First-principles data

CuCo2Al3 (P4/mmm) by HISS (remark: without LO-TO splitting) => maximum zone-center phonon frequency (no LO-TO splitting) 425 cm⁻¹
wurtzite CdS, +2% strain along the [0001] axis, no transverse cell relaxation by r2SCAN+D3(BJ)-ATM (remark: without LO-TO splitting) => maximum zone-center phonon frequency (no LO-TO splitting) 291 cm⁻¹; vs measured: CdS (F-43m): highest zone-centre phonon 246 cm⁻¹ (film, 4.1 nm, 100 K, in situ resonant Raman)
rhombohedral Hg3STe3Zn (R3m, #160) by r2SCAN meta-GGA (remark: without LO-TO splitting) => maximum zone-center phonon frequency (no LO-TO splitting) 246 cm⁻¹
trigonal CHf6NO (P312, #149), uniaxially strained by -3% along [1-100] by DFT (PBEsol) (remark: without LO-TO splitting) => maximum zone-center phonon frequency (no LO-TO splitting) 631 cm⁻¹
cubic H6PdRb2 (Fm-3m, #225), at 3 GPa by r2SCAN meta-GGA (remark: without LO-TO splitting) => maximum zone-center phonon frequency (no LO-TO splitting) 1996 cm⁻¹
trigonal SSe5Ti2Zr (P3m1, #156) by rVV10 (remark: without LO-TO splitting) => maximum zone-center phonon frequency (no LO-TO splitting) 306 cm⁻¹
orthorhombic Al2As2In3P3 (Imm2, #44), (001) plane strained biaxially by -1% by GFN1-xTB (tight binding) (remark: without LO-TO splitting) => maximum zone-center phonon frequency (no LO-TO splitting) 399 cm⁻¹
hexagonal As2Ta (P6422, #181) by HISS (remark: without LO-TO splitting) => maximum zone-center phonon frequency (no LO-TO splitting) 216 cm⁻¹; vs measured: As2Ta (monoclinic, C2/m): highest zone-centre phonon 286.3 cm⁻¹ (single crystal, 10 K, polarized Raman scattering)
Ba2MgAl7 (P-4m2) by SevenNet-0 (machine-learned potential) (remark: without LO-TO splitting) => maximum zone-center phonon frequency (no LO-TO splitting) 266 cm⁻¹
PtAg3 (Pm-3m), +2% uniaxial strain along [001] by HISS (remark: without LO-TO splitting) => maximum zone-center phonon frequency (no LO-TO splitting) 175 cm⁻¹
orthorhombic PdTa (Pmma, #51) by HSE06 hybrid DFT (remark: without LO-TO splitting) => maximum zone-center phonon frequency (no LO-TO splitting) 197 cm⁻¹
infinite-layer LaNiO2, (001) plane strained biaxially by -0.8% by HSEsol (remark: doubtful; without LO-TO splitting) => maximum zone-center phonon frequency (no LO-TO splitting) 599 cm⁻¹
LaZn2Al2 (P4/mmm) by MACE-MPA-0 (machine-learned potential) (remark: without LO-TO splitting) => maximum zone-center phonon frequency (no LO-TO splitting) 244 cm⁻¹
orthorhombic NiPtSrZn2 (Cmcm, #63) by r2SCAN meta-GGA (remark: without LO-TO splitting) => maximum zone-center phonon frequency (no LO-TO splitting) 223 cm⁻¹
Rb2Ag2TiSe4 (C222) by DFT (PBEsol) (remark: without LO-TO splitting) => maximum zone-center phonon frequency (no LO-TO splitting) 323 cm⁻¹
rhombohedral AlGaNP (R3m, #160), at 4 GPa by r2SCAN meta-GGA (remark: without LO-TO splitting) => maximum zone-center phonon frequency (no LO-TO splitting) 705 cm⁻¹
orthorhombic Cu2GeSeTe2 (Cmc21, #36) by PET-OMat-S (machine-learned potential) (remark: without LO-TO splitting) => maximum zone-center phonon frequency (no LO-TO splitting) 212 cm⁻¹
tetragonal Pd2PtSc (P4/mmm, #123), at 5 GPa by DFT (PBEsol) (remark: without LO-TO splitting) => maximum zone-center phonon frequency (no LO-TO splitting) 236 cm⁻¹
CaBeSbH (P3m1) by DFT (PBEsol) (remark: without LO-TO splitting) => maximum zone-center phonon frequency (no LO-TO splitting) 1492 cm⁻¹
monoclinic B2Ba2O6Sr (C2/m, #12) by r2SCAN meta-GGA (remark: without LO-TO splitting) => maximum zone-center phonon frequency (no LO-TO splitting) 1230 cm⁻¹
trigonal Pt2S2Te4Zr (P3m1, #156) by r2SCAN+rVV10 (remark: without LO-TO splitting) => maximum zone-center phonon frequency (no LO-TO splitting) 300 cm⁻¹
Ba2GaAl (R3m) by DFT (PBEsol) (remark: without LO-TO splitting) => maximum zone-center phonon frequency (no LO-TO splitting) 297 cm⁻¹
tetragonal Al4GeIr5 (P4/mmm, #123), uniaxially strained by +2% along [110] by DFT (PBEsol) (remark: doubtful: the k-mesh, or the interpolation on it, may be too coarse; without LO-TO splitting) => maximum zone-center phonon frequency (no LO-TO splitting) 432 cm⁻¹
rhombohedral Bi3Ga7P2Sb2 (R3m, #160) by PET-MAD-S 1.6 (machine-learned potential) (remark: without LO-TO splitting) => maximum zone-center phonon frequency (no LO-TO splitting) 352 cm⁻¹